When Ga2B2N3P (Cm) is calculated with DFT-PBE, the ΔH_f is -0.33 eV atom⁻¹. When Na9Sn4 (Cmcm, no. 63) is calculated with PET-OMat-S (machine-learned potential), the ΔH_f is -0.19 eV atom⁻¹. When Mo2S3Se (R3m) is calculated with PBE+D3(BJ), the ΔH_f is -0.92 eV atom⁻¹. We ran DFT-PBE on Eu3InO (Pm-3m) and found that its ΔH_f is -1.39 eV atom⁻¹. We ran DFT (LDA) on AlB7N8 (Imm2) (remark: doubtful: it includes the strain energy of another functional's geometry) and found that its ΔH_f is -1.29 eV atom⁻¹. As measured, ZrTiO4 (alloy, Pbcn) has a formation enthalpy of -2024 kJ/mol (298.15 K, oxide-melt solution calorimetry). When zirconium titanate (P-4m2, no. 115) is calculated with DFT-PBEsol (remark: doubtful: it includes the strain energy of another functional's geometry), the ΔH_f is -3.20 eV atom⁻¹. When PbZnS2 (P-6m2, no. 187) is calculated with DFT-PBEsol, the ΔH_f is -0.28 eV atom⁻¹. We ran DFT-PBEsol on BiAlO3 (R3, no. 146) and found that its ΔH_f is -2.02 eV atom⁻¹. We ran DFT-PBEsol on MnRhSb6 (C2/m) and found that its ΔH_f is -0.19 eV atom⁻¹. Measurements on TiAl (P4/mmm) find a formation enthalpy of -72.81 kJ/mol. We ran PET-OMat-S (machine-learned potential) on titanium aluminide (P-6m2, no. 187) and found that its ΔH_f is -0.26 eV atom⁻¹. When CdZnO2 (P4/mmm) is calculated with RPBE, the ΔH_f is -1.18 eV atom⁻¹. We ran BLYP on C14 Laves phase ZrCr2 (remark: doubtful: it includes the strain energy of another functional's geometry) and found that its ΔH_f is 0.01 eV atom⁻¹. When HfZrN2 (Fdd2, no. 43) is calculated with DFT-PBE (remark: doubtful: it includes the strain energy of another functional's geometry), the ΔH_f is -1.83 eV atom⁻¹. We ran DFT-PBE on ZnB4Pb (Pmmm, no. 47) (remark: doubtful: it includes the strain energy of another functional's geometry) and found that its ΔH_f is 0.63 eV atom⁻¹. We ran DFT-PBEsol on MoRhNi2 (P3m1, no. 156) and found that its ΔH_f is 0.05 eV atom⁻¹. When HfMo2N3 (P63/mmc) is calculated with DFT-PBE, the ΔH_f is -0.66 eV atom⁻¹. We ran DFT-PBEsol on W2TeO9 (Cm) (remark: doubtful: it includes the strain energy of another functional's geometry) and found that its ΔH_f is -1.76 eV atom⁻¹. When SrMgTi2O6 (I-42m) is calculated with DFT-PBEsol, the ΔH_f is -3.06 eV atom⁻¹. We ran SevenNet-l3i5 (machine-learned potential) on Cu3InAlO6 (R3m, no. 160) and found that its ΔH_f is -1.23 eV atom⁻¹. When Ti2PtNiSi4 (Pm, no. 6) is calculated with WC (remark: doubtful: it includes the strain energy of another functional's geometry), the ΔH_f is -0.55 eV atom⁻¹. When ZnScGaO4 (R3m, no. 160) is calculated with DFT-PBEsol, the ΔH_f is -2.43 eV atom⁻¹. When AlB3N2As2 (R3m) is calculated with PET-OMat-S (machine-learned potential), the ΔH_f is -0.25 eV atom⁻¹. We ran DFT-PBE on Ba2BiTaO6 (P4/mmm, no. 123) and found that its ΔH_f is -2.35 eV atom⁻¹. As measured, LuN (Fm-3m) has a formation enthalpy of -339 kJ/mol (rock salt). We ran PBE+D3 on lutetium mononitride (Fm-3m, no. 225) and found that its ΔH_f is -1.97 eV atom⁻¹. When MnFeNi6 (P4/mmm, no. 123) is calculated with DFT-PBEsol, the ΔH_f is -0.09 eV atom⁻¹. We ran DFT-r2SCAN on CoCd3O4 (Pm) (remark: doubtful: it includes the strain energy of another functional's geometry) and found that its ΔH_f is -1.13 eV atom⁻¹. When Fe2Co4AgSi (R-3m, no. 166) is calculated with DFT-PBE (remark: doubtful: it includes the strain energy of another functional's geometry), the ΔH_f is -0.03 eV atom⁻¹. We ran SCAN on AlBNAs (P-6m2, no. 187) (remark: doubtful: it includes the strain energy of another functional's geometry) and found that its ΔH_f is -0.30 eV atom⁻¹. We ran PBE+D3(BJ) on NbVS3Te (P3m1) and found that its ΔH_f is -0.91 eV atom⁻¹. When InB3O6 (C2, no. 5) is calculated with DFT-PBEsol (remark: doubtful: it includes the strain energy of another functional's geometry), the ΔH_f is -2.24 eV atom⁻¹. We ran SevenNet-l3i5 (machine-learned potential) on niobium phosphide (P-6m2, no. 187) and found that its ΔH_f is -1.04 eV atom⁻¹. When Mo2SSeTe2 (Cm, no. 8) is calculated with r2SCAN+rVV10 (remark: doubtful: it includes the strain energy of another functional's geometry), the ΔH_f is -0.56 eV atom⁻¹.